DFT results

## InSnCrCl6 in P3
rVV10 results
largest spin moment on one atom: 2.706 μB

## rhombohedral C in R3̄m
r2SCAN+rVV10 results
volume: 8.9 Å³ per atom
experiment: C (Fd-3m): volume = 5.67 Å³/atom (diffraction)

## CoPtPdCu in F-43m
SCAN+rVV10 results
computed band gap: 0.00 eV

## rhombohedral CaZrO₃ in R3̄c
LAK results
computed smallest direct gap: 4.629 eV

## orthorhombic Ba₂CuPd₃Zn₄ in C222
AM05 results
density of states within about 0.2 eV of the Fermi level: 0.458 states/eV per atom

## TiVGe2Si2 in F222
GGA-PBEsol results
density of states within about 0.2 eV of the Fermi level: 0.360 states/eV per atom
shear modulus (Hill average): 116.5 GPa
Young's modulus (Hill average): 278.4 GPa
Poisson's ratio (Hill average): 0.195
longitudinal speed of sound in a polycrystal: 7.185 km/s
transverse speed of sound in a polycrystal: 4.422 km/s

## orthorhombic CsNaMgCdBi₂ in Pmm2
SCAN+rVV10 results
remark: doubtful: it includes the strain energy of another functional's geometry
formation energy: -0.43 eV per atom

## rhombohedral AgTlO₂ in R3̄m
SevenNet-0 (machine-learned potential) results
remark: without LO-TO splitting
highest zone-center phonon: 506 cm⁻¹

## monoclinic LaTlInBiSe₄ in P2/m
TM results
volume: 30.2 Å³ per atom

## tetragonal Ta₄Ru₅ in I4/mmm
MS-PBEl results
density of states within about 0.2 eV of the Fermi level: 0.816 states/eV per atom

## tetragonal Cu₅PtNi₂ in I4/mmm
EAM (force field) results
bulk modulus: 158 GPa

## triclinic C₁₂H₁₂N₂Te₂ in P1̄, pressurized to 1 GPa
DFT-LDA results
remark: doubtful: the cell isn't fully relaxed
volume: 9.9 Å³ per atom
experiment: C12H12N2Te2 (P-1) at ambient pressure: volume = 11.63 Å³/atom (93 K, diffraction)